Formula, Symmetry, Case, Functional, Result, experiment
Hf3YN4, P6_3/mmc, -, r²SCAN, theoretical band gap Eg 0.00 eV, -
Cd2Ni6Y11, Cm, -, r²SCAN, E_form -0.28 eV atom⁻¹, -
Ni3Mn, P6_3/mmc, -, r²SCAN, max. atomic moment 3.58 Bohr magnetons; spontaneous magnetization 1.47 T; absolute value of the spin polarization at EF 55 %; ferromagnetic stabilization energy relative to the lowest competing magnetic order 71 meV per magnetic atom, "Ni3Mn (Cu3Au(L1_2) type, ordered, Pm-3m): saturation magnetisation 1.09 T (extrapolated to 0 K, highest reported value); Ni3Mn (Pm-3m): ordered moment 3.18 μB (powder, for Mn, ordered, W = 0.905, neutron diffraction)"
chalcopyrite magnesium silicon nitride, I-42d, -, r²SCANh, volume per atom 10.5 Å3/atom, -
Mg4K3Se4Br3, Pmc2_1, -, r²SCAN, E_form -1.66 eV atom⁻¹, -
Gd4As3Te, Pm-3m, -, r²SCAN, net magnetization 0.00 μ_B/atom, -
neon, Fm-3m, -, r²SCAN+rVV10, E_form -0.07 eV atom⁻¹, -
SnP3, R-3m, -, r²SCAN+rVV10, modulus of rigidity (G) 31 GPa; modulus of elasticity in tension 77 GPa, -
ZnPdGd, P-62m, -, PBE, E_form -0.72 eV atom⁻¹, -
CrSeCl, P3m1, -, PBE, max. atomic moment 2.86 Bohr magnetons; spontaneous magnetization 0.46 T; ferromagnetic stabilization energy relative to the lowest competing magnetic order 0.1 meV per magnetic atom, -
MgYBC2, C2/m, without spin polarization, r²SCAN, volume per atom 13.8 Å3/atom, -
Rh4MnScSb2, R-3m, -, r²SCAN, E_form -0.64 eV atom⁻¹, -
thallium tetrafluoroaluminate, I4/mcm, -, PBE, volume per atom 14.7 Å3/atom, volume 14.11 Å³/atom (diffraction)
AlInN2, Pmc2_1, -, r²SCAN+rVV10, volumetric mass density 5.56 g/cc; decomposition energy (negative if stable) 36 meV per atom; E_coh 4.87 eV atom⁻¹, -
HfMgRbF7, Cmcm, -, DD-r²SCANH with spin-orbit coupling, theoretical band gap Eg 12.59 eV, -
germylrubidium, P2_1/m, -, r²SCAN, ε∞ (r2SCAN) 3.29, -
CoBe, Pm-3m, no spin, PBE, volume per atom 8.7 Å3/atom, CoBe (Pm-3m): volume 8.85 Å³/atom (diffraction)
K2Mo4O11, R-3c, -, r²SCAN, max. atomic moment 0.57 Bohr magnetons; spontaneous magnetization 0.00 T; absolute value of the spin polarization at EF 0.0 %; ferromagnetic stabilization energy relative to the lowest competing magnetic order -5 meV per magnetic atom, -
NiGeTe, Pca2_1, -, r²SCAN, volume per atom 18.6 Å3/atom, -
MoFe3Sr4O12, Cm, -, r²SCAN+U, E_form -2.39 eV atom⁻¹, -
Na2SiAs2, Ibam, -, PBE, volumetric mass density 3.02 g/cc; E_coh 2.90 eV atom⁻¹, -
Na2Mg(SO3)2·2H2O, P-1, -, r²SCAN+rVV10, theoretical direct band gap 5.56 eV, -
Ba4ZrTi3O12, P4mm, -, r²SCAN, E_form -3.45 eV atom⁻¹, -
BiIBr3, F222, -, r²SCAN, volume per atom 45.2 Å3/atom, -
Tb2Sr3Si3O12, Ia-3d, -, HSE06, E_form -3.25 eV atom⁻¹, -
sodium arsenide, Fm-3m, -, a fit to the RPA's screening (on r²SCAN's bands), reciprocal screening length 1.03 Å⁻¹, -
K3AuSn2O3, P-3m1, -, vdW-DF3-opt2, volume per atom 23.7 Å3/atom, -
beryllium fluoride, I-4m2, -, r²SCAN, ion-clamped dielectric constant 1.44; lowest optical phonon frequency at Γ 5 cm^-1; frequency of the highest optical mode at the Γ point (LO–TO splitting included) 950 cm^-1, -
HfClF3, Fmmm, -, r²SCAN+rVV10, net magnetization 0.00 μ_B/atom, -
FeNaO3, R-3, -, r²SCAN, ferromagnetic stabilization energy relative to the lowest competing magnetic order -101 meV per magnetic atom, -
B7O9F3, R3, -, PBE, volumetric mass density 0.91 g/cc; decomposition energy (negative if stable) -2 meV per atom; E_coh 6.43 eV atom⁻¹, -
BiTlCs2, Fm-3m, -, PBE, volumetric mass density 5.82 g/cc; decomposition energy (negative if stable) 162 meV per atom; E_coh 1.62 eV atom⁻¹, -